Calculations on a (100) film of Sc₂Ni₆Si (ca. 8 Å thick, in the ordered crystal's own setting, outermost Ni sites occupied by Pt) with HSE06 hybrid DFT yield a work function of 4.50 eV.

With r2SCAN+SOC, we obtain for Li(Ag) in AgAu₂InSb₂ (No. 115) (substituted fraction x = 1/4) a density of states within about 0.4 eV of the Fermi level of 0.316 states/eV per atom.

Calculations on Hf(Cu) in 3R-ScCuO₂ (substituted fraction x = 1/7) with HSE06 hybrid DFT (remark: doubtful: it includes the strain energy of another functional's geometry) yield a substitution energy of 0.85 eV.

With v2-sregTM, we obtain for C(N)× (site 3 of 3) in HfTi₅C₃N₃ (No. 99) (48-atom host supercell) a density of states within about 0.4 eV of the Fermi level of 0.298 states/eV per atom.

With r2SCAN meta-GGA, we obtain for Cs2PtNiH6 (P-3m1) a volume of 17.0 Å³/atom.

Calculations on SrIr₂CuGa₄ (112̄0) (No. 166) (10.6 Å slab) with r2SCAN+SOC yield a work function of 4.10 eV.

Experimentally, undoped MgTa2O6 (P42/mnm) has a band gap of 4.28 eV (absorption edge in optical transmission). Calculations on Ru(Ta) in trirutile-type magnesium tantalate (substituted fraction x = 1/8) with HSE06 hybrid DFT yield a theoretical widest gap near the Fermi level of 2.514 eV, a theoretical gap between filled and empty levels of 2.514 eV, a net spin moment of the cell of 3 μB and a largest spin moment on one atom of 1.861 μB.

Calculations on copper tungstate (001) (No. 14) (7.9 Å slab) with r2SCAN meta-GGA (remark: not the ground state) yield a net magnetic moment of 0.17 μB/atom.

With PBEsol+SOC, we obtain for Sc₂RuCo (No. 225) a theoretical band gap of 0.00 eV.

With HSE06 hybrid DFT, we obtain for Au(Ir) in MgScIrNi (No. 216) (substituted fraction x = 1/8) (remark: doubtful: it includes the strain energy of another functional's geometry) a substitution energy of 0.55 eV.

With DFT (PBEsol), we obtain for Sc4LiAg3Se8 (I-4) a hole mass (harmonic mean over directions) of 0.474 m_e and an energy of mixing from ScAgSe2 and ScLiSe2 in the P-421m structure of 1.557 meV/atom.

With r2SCAN meta-GGA, we obtain for CsHg₂GaTe₄ (001) (No. 23) (9.4 Å slab) an electron affinity of 3.56 eV.

With r2SCAN meta-GGA, we obtain for Ir₅Rh₄ (001) (No. 139) (3.8 Å slab) a work function of 5.36 eV.

Calculations on YZrZn₂ (110) (No. 225) (7.2 Å slab) with BEEF-vdW yield a work function of 3.85 eV.

With r2SCAN meta-GGA, we obtain for TlAuI₆ (No. 12) a lattice constant a of 17.04 Å, a lattice constant b of 4.710 Å, a lattice constant c of 9.853 Å, a density of 5.681 g/cm³, a mean distance to the nearest neighbour of 2.848 Å and a β of the conventional cell of 120.8 °.

With HISS, we obtain for Rh₃CuZn₂ (010) (No. 65) (18.9 Å slab) a density of states within about 0.2 eV of the Fermi level of 0.414 states/eV per atom.

Calculations on a (101) film of Sc2O (about 12 Å thick, with Ga for the outermost Sc) with DFT (PBEsol) yield a mean distance to the nearest neighbour of 2.104 Å, a height between the outermost atoms of 10.73 Å and a distance from a replaced site to the nearest atom of the rest of the film of 2.245 Å.

With PET-MAD-S 1.6 (machine-learned potential), we obtain for Cs₂PoAt₆ (No. 225) a longitudinal speed of sound in a polycrystal of 1.551 km/s, a transverse speed of sound in a polycrystal of 0.898 km/s and an elastic Debye temperature of 79.14 K.

With DFT (PBEsol), we obtain for Nb₅Co₄Ru₂Pt (No. 44) (remark: doubtful: the cell and its end members may not have kept one structure) an energy of mixing from Nb5Ru6Pt and Nb5Co6Pt in the Immm structure of -7.524 meV/atom.

Calculations on V(Au)× (4-fold site) in Sr₂MgAu₃Al₄ (No. 115) (30-atom host supercell) with r2SCAN meta-GGA yield a mean outward shift of the defect site's first shell of neighbours of 0.212 Å and a largest shift of a host atom of 0.238 Å.

With r2SCAN meta-GGA, we obtain for Ni₅Al₃ (100) (No. 55) (9.9 Å slab) a mean distance to the nearest neighbour of 2.382 Å, a distance between the film's outermost nuclei of 9.003 Å and a shortest distance between two atoms of 2.345 Å.

Calculations on a neutral Se-on-W antisite (site 2 of 2) in TaW2MoSe8 (Cm) (24-atom cell, from the pure elements) with r2SCAN+D3(BJ)-ATM yield a formation energy of 3.85 eV.

Calculations on V(Se)× (site 2 of 3) in a sheet of WMoSSe₃ (36-atom host supercell) with HSE06 hybrid DFT (remark: doubtful) yield an ionization energy of 5.91 eV.

With DSH, we obtain for V(Cl)× (site 2 of 2) in Na₂LiScCl₆ (No. 146) (40-atom host supercell) a theoretical widest gap near the Fermi level of 4.833 eV, a net spin moment of the cell of 1 μB and a largest spin moment on one atom of 0.523 μB.